GGA-PBE run on Be6Mn2FeNi20 (Fm-3m) finished: largest spin moment on one atom = 3.400 μB
GGA-PBE run on CuCr2O4 (Fd-3m), +1.5% (111) biaxial strain, out-of-plane dimension fixed finished: largest spin moment on one atom = 2.644 μB, energy relative to the unstrained cell = 5.090 meV/atom, mean in-plane stress, positive in tension = 5.475 GPa [expt.: unstrained CuCr2O4 (Fddd): ordered moment = 2.61 μB (for Cr, 2 K, neutron powder diffraction)]
LDA+U run on VOBr, two-dimensional structure finished: largest spin moment on one atom = 1.848 μB
GGA-PBE run on Mo6Ni11C5 (C2/m) finished: largest spin moment on one atom = 0.000 μB
PBE+U run on CsYV2O7 (Pmc21) finished: largest spin moment on one atom = 0.000 μB
mBJ run on Fe2Se3O9 (P63/m), +3% strain along the [0001] axis, no transverse cell relaxation (remark: not the ground state) finished: largest spin moment on one atom = 4.160 μB
r²SCAN run on CaFeSi2O6 (C2/c), -0.75% uniaxial strain along [001] finished: largest spin moment on one atom = 3.679 μB, energy relative to the unstrained cell = 0.186 meV/atom, uniaxial stress, positive in tension = -1.217 GPa
GGA-PBEsol run on TaVO4 (P-421m), AFM, alternating (100) planes finished: largest spin moment on one atom = 1.509 μB, energy relative to the ferromagnetic start = 171.3 meV per V atom
r²SCAN run on Mn6CdO8 (Fm-3m) finished: largest spin moment on one atom = 4.120 μB
DFT-LDA run on CrMnSi2 (Pmn21), using the TiMnSi2 cell parameters finished: largest spin moment on one atom = 1.528 μB
r²SCAN run on Tl3Mn2F7 (I4/mmm) finished: largest spin moment on one atom = 4.590 μB
GGA-PBE run on wolframite-type MnWO4 finished: largest spin moment on one atom = 4.405 μB [expt.: ordered moment = 4.6 μB (for Mn, at a low temperature, by neutron powder diffraction, on a polycrystal)]
PBE+U run on Ba4CaV5O15 (P4/m) finished: largest spin moment on one atom = 1.020 μB
GGA-PBE run on LaFe9Ge4 (I4/mcm) finished: largest spin moment on one atom = 2.130 μB
PBE+U run on SrFe2F7 (C2) finished: largest spin moment on one atom = 4.410 μB